Computed values

Calculations on SSe₇W₄ (Pm, monoclinic) with HSE06@PBE yield a theoretical electronic band gap of 1.25 eV. Calculations on BCoFe (Ima2, orthorhombic) with PBE yield a total magnetic moment per atom of 1.04 μB per atom. Calculations on As₃GaIn₂ (Imm2, orthorhombic) (+1% (001) biaxial strain) with PBE (remark: without LO-TO splitting) yield an ω_max(Γ) of 234 cm-1. Calculations on CoCuNb (Imma, orthorhombic) (+1.2% [001] uniaxial strain) with SevenNet-0 (machine-learned potential) yield a strain energy of 0.697 meV per atom and an axial stress under uniaxial loading (tensile positive) of 1.379 GPa. With rev-vdW-DF2, we obtain for MnS₃V (C2/m, monoclinic) a maximum local spin moment of 3.789 Bohr magnetons. With LAK, we obtain for AuCu₂Ni₆Sn₃ (P-3m1, trigonal) a near-Fermi-level density of states (DOS, window half-width ≈ 0.4 eV) of 0.551 states/eV per atom. With B3LYP, we obtain for 1T-hafnium(IV) selenide (P-3m1, trigonal) (pressure: 2 GPa) a theoretical minimum vertical band gap of 2.558 eV. Measurements on HfSe2 (1T, P-3m1) at ambient pressure find a smallest direct gap of 2.02 eV (reflectivity). With PBE, we obtain for Al₃As₂Sb (P3m1, trigonal) a formation energy from the elements of -0.35 eV per atom. With vdW-DF-cx, we obtain for HgPbTe₂ (P3m1, trigonal) a formation energy from the elements of -0.04 eV per atom. Calculations on a sheet of BN (+3% biaxial strain in its plane) with non-SCC DFTB+LJ (tight binding) yield a lowest zone-center optical phonon frequency (negative if imaginary) of 706.5 cm-1. Calculations on CHfN₂Ti₂ (P3m1, trigonal) (+1% (0001) biaxial strain) with PBE yield a unit-cell parameter a of 3.147 angstrom, a lattice constant c of 7.526 angstrom, a ρ of 8.086 g/cm³, a nearest-neighbor distance averaged over all atoms of 2.184 angstrom, a shortest C–neighbor distance in the first coordination shell of 2.186 angstrom and a maximum distance from C to its first-shell neighbors of 2.248 angstrom. Calculations on TiNb2Mo5 (Cm) (-0.8% biaxial strain in the (001) plane) with LDA yield a near-Fermi-level density of states (DOS, window half-width ≈ 0.2 eV) of 0.663 states/eV per atom. Calculations on InO₆Sc₃ (R3, rhombohedral) (-1.2% [0001] uniaxial strain) with MACE-MPA-0 (machine-learned potential) yield an atomic volume of 12.2 Å³/atom. With PET-OMAD-S (machine-learned potential), we obtain for Mo₂Si₈TaW (I-4m2, tetragonal) a formation energy from the elements of -0.53 eV per atom. With PBEsol, we obtain for nickel monoboride (NiB) (P6₃/mmc, hexagonal) (+3% (0001) biaxial strain) (remark: without LO-TO splitting) an ω_max(Γ) of 1178 cm-1. With PBEsol, we obtain for Na₂O₃Ti (C2/c, monoclinic) (-0.5% [001] uniaxial strain) (remark: doubtful) a hole effective mass (harmonic mean over directions) of 1.437 m₀. Calculations on Ge₅Sn₃ (P3m1, trigonal) (+0.75% [11-20] uniaxial strain) with GFN1-xTB (tight binding) yield an atomic volume of 27.4 Å³/atom. Calculations on B4 zinc monoxide (-0.5% [11-20] uniaxial strain) with PET-MAD-S 1.6 (machine-learned potential) (remark: without LO-TO splitting) yield an ω_max(Γ) of 545 cm-1. Experiment gives ZnO (P63mc) a highest zone-centre phonon of 552 cm⁻¹ (the silent B1 mode, at 10 K, by inelastic neutron scattering, on a single crystal). With PBE, we obtain for Br₆K₃P (Fm-3m, cubic) an electron effective mass of 0.51 m₀. Calculations on a two-dimensional structure of cadmium dichloride (CdCl₂) with PBE yield a nearest-neighbor distance averaged over all atoms of 2.676 angstrom, a geometric thickness (center to center of the outermost atoms) of 2.889 angstrom, a unit-cell parameter a of 3.901 angstrom and a mean distance between the cadmium site and the 6 closest atoms of 2.676 angstrom. With r2SCAN, we obtain for LaCrO3 (Pm-3m) (remark: not the ground state) a ρ of 6.769 g/cm³, a nearest-neighbor distance averaged over all atoms of 2.103 angstrom, a unit-cell parameter a of 3.884 angstrom and a mean distance between the chromium site and the 6 closest atoms of 1.942 angstrom. In the lab, it shows a = 3.9 Å (diffraction). In the lab, LaCrO3 (Pnma) shows a density of 6.7 g/cm³. With PBEsol, we obtain for AlCuNi₆ (P4/mmm, tetragonal) a formation energy from the elements of -0.20 eV per atom. Calculations on Zn2SiO4 (I-42d) (-3% biaxial strain in the (001) plane) with PBEsol yield an atomic volume of 11.0 Å³/atom. Measurements on unstrained Zn2SiO4 (R-3) find a volume of 12.42 Å³/atom (diffraction). With rev-vdW-DF2, we obtain for CuPd₂Sn (P-6m2, hexagonal) a near-Fermi-level density of states (DOS, window half-width ≈ 0.2 eV) of 0.404 states/eV per atom and an average v_F of 6.303 10⁵ m/s.